DFT results

Q: What does DFT-HSE06 give for a neutral C-on-N antisite (site 1 of 3) in ZrNb3CN3 (space group P3m1) (32-atom cell)?
A: The electronic DOS in a window of about ±0.4 eV centered on the Fermi energy is 0.319 states/eV per atom.

Task: estimate the DFT-HSE06 result for a (10-10)-oriented film of Cu5Al (~8 Å thick ({11-20} of the parent hexagonal lattice), outermost Cu replaced by Ag).
Answer: calculated energy gap 0.00 eV

Q: What does DFT-r2SCAN give for the (110) surface of K2Se5 (space group C2/m) (12.3 Å film)?
A: The electron affinity χ is 2.38 eV.

Q: What does OFR2 give for Mg2ScCu (space group #99)?
A: The electronic DOS in a window of about ±0.4 eV centered on the Fermi energy is 0.597 states/eV per atom.

Q: What does r2SCAN+D3(BJ) give for a neutral N vacancy (site 7 of 8) in In5Ga2AlN8 (space group P3m1) (48-atom cell) (remark: doubtful)?
A: The total spin magnetic moment of the cell is 0.121 μB and the maximum site-projected spin moment is 0.009 μB.

Q: What does r2SCAN+D3(BJ) give for the (001) surface of Ca2W2N5 (space group C2/m) (22.8 Å film)?
A: The calculated energy gap is 0.00 eV.

Task: estimate the MACE-MPA-0 (machine-learned potential) result for Y4IrIn (space group #216).
Answer: ΔHf -0.59 eV per atom

Task: estimate the DFT-HSE06 result for a (110)-oriented BeO surface (space group #216) (film thickness 13.4 Å).
Answer: calculated energy gap 7.42 eV
Measurements on bulk BeO (wurtzite, P63mc) find a band gap of 10.6 eV.

Task: estimate the r2SCAN-L result for Ba2CaB2Se5S (space group P1) (remark: doubtful: it includes the strain energy of another functional's geometry).
Answer: mixing enthalpy with respect to C2/m Ba2CaB2S6 and C2/m Ba2CaB2Se6 1.743 meV per atom

Task: estimate the DFT-HSE06 result for YZr3C2S2 (space group #156).
Answer: calculated energy gap 0.00 eV

Task: estimate the DFT-r2SCAN result for Ir substituting for Mg in wurtzite MgSe (space group P63mc) (2.78% Ir).
Answer: total spin magnetic moment of the cell 3 μB and maximum site-projected spin moment 1.737 μB

Q: What does PET-OMat-S (machine-learned potential) give for a (110)-oriented Hf2MnIn surface (space group #123) (film thickness 6.6 Å)?
A: The γ_surf is 1.55 J/m^2.

Task: estimate the DFT-r2SCAN result for Mo substituting for Ta (site 1 of 2) in TiTaC (space group R3m) (1 in 8).
Answer: electronic DOS in a window of about ±0.4 eV centered on the Fermi energy 0.633 states/eV per atom

Task: estimate the DFT-HSE06 result for a molybdenum-on-zinc substitution (MoZn) in ordered chalcopyrite ZnSnP2 (site fraction 1/8).
Answer: calculated largest Eg near the Fermi energy 0.602 eV and calculated gap between the highest occupied and lowest unoccupied levels 0.602 eV
Measurements on ZnSnP2 (chalcopyrite, I-42d) find a band gap of 1.45 eV (300 K, direct, undoped).

Task: estimate the DFT-HSE06 result for neutral antisite phosphorus on the antimony sublattice (PSb) (site 1 of 2) in ordered In0.6Ga0.4P0.4Sb0.6 (space group #5) (vs. pure elements, 30 atoms/cell) (remark: doubtful: it includes the strain energy of another functional's geometry).
Answer: energy of formation -0.08 eV

Q: What does r2SCAN+D3(BJ)-ATM give for a (110)-oriented Pd4Au5 surface (space group #139) (film thickness 12.0 Å)?
A: The electronic DOS in a window of about ±0.2 eV centered on the Fermi energy is 0.630 states/eV per atom.

Q: What does r2SCAN+rVV10 give for a cobalt-on-copper substitution (CoCu) (5-fold site) in CaCu2As2 (space group #67) (site fraction 1/12)?
A: The electronic DOS in a window of about ±0.4 eV centered on the Fermi energy is 0.313 states/eV per atom.

Task: estimate the DFT-PBEsol result for a (100)-oriented Nb5V surface (space group #12) (film thickness 9.7 Å).
Answer: electronic DOS in a window of about ±0.2 eV centered on the Fermi energy 1.177 states/eV per atom

Task: estimate the DFT-r2SCAN result for a manganese-on-cobalt substitution (MnCo) in CoNi2Ga3 (space group #123) (site fraction 1/4).
Answer: substitution energy 0.08 eV

Task: estimate the DFT-r2SCAN result for Hf2TiRu4Al (space group #47).
Answer: average distance from Ti to its 8 nearest neighbors 2.704 Å

Q: What does DFT-r2SCAN give for Mg substituting for Al (11-fold site) in Cu2Al3 (space group P-3m1) (1 in 18)?
A: The electronic DOS in a window of about ±0.4 eV centered on the Fermi energy is 0.238 states/eV per atom.

Task: estimate the DFT-PBEsol result for a strontium-on-cesium substitution (SrCs) in Cs2ThBr5I (space group #107) (site fraction 1/8).
Answer: total spin magnetic moment of the cell 1 μB and maximum site-projected spin moment 0.193 μB

Task: estimate the DFT-HSE06 result for La2Pd3InGa4 (space group C222).
Answer: electronic DOS in a window of about ±0.4 eV centered on the Fermi energy 0.462 states/eV per atom

Q: What does DFT-HSE06 give for a (110)-oriented Ti6C5 surface (space group #12) (film thickness 8.7 Å)?
A: The electron work function is 2.58 eV.

Task: estimate the PET-OMat-S+D3(BJ) (machine-learned potential) result for neutral antisite selenium on the gallium sublattice (SeGa) (site 3 of 3) in ordered In0.625Ga0.375Te0.125Se0.875 (space group #6) (vs. pure elements, 32 atoms/cell).
Answer: energy of formation 1.78 eV

Q: What does MS1 give for a niobium-on-titanium substitution (NbTi) in delta′-Ti2N (12.5% Nb substitution)?
A: The electronic DOS in a window of about ±0.4 eV centered on the Fermi energy is 0.497 states/eV per atom.

Task: estimate the DFT (LDA) result for Rh7Ni (space group #225).
Answer: electronic DOS in a window of about ±0.4 eV centered on the Fermi energy 1.559 states/eV per atom

Q: What does DFT-HSE06 give for a (10-10)-oriented film of Zr3C2N (roughly 8 Å in thickness, a {211} face of the cubic parent, outermost carbon substituted with silicon)?
A: The electronic DOS in a window of about ±0.2 eV centered on the Fermi energy is 0.447 states/eV per atom.

Task: estimate the DFT-r2SCAN result for a (11-20)-oriented CsGaBiH surface (space group #156) (film thickness 11.3 Å).
Answer: ionisation energy 3.69 eV

Task: estimate the HISS result for a copper-on-palladium substitution (CuPd) in Pd4NiAlP (space group #123) (site fraction 1/16).
Answer: electronic DOS in a window of about ±0.4 eV centered on the Fermi energy 0.171 states/eV per atom

Q: What does DFT-PBEsol give for Pt substituting for Pd (site 2 of 4) in Pd9Cu2Bi (space group P4/mmm) (1 in 18)?
A: The electronic DOS in a window of about ±0.4 eV centered on the Fermi energy is 0.847 states/eV per atom.

Task: estimate the rVV10 result for a gadolinium-on-yttrium substitution (GdY) in YSnSe2O (space group #67) (site fraction 1/6).
Answer: substitution energy 0.11 eV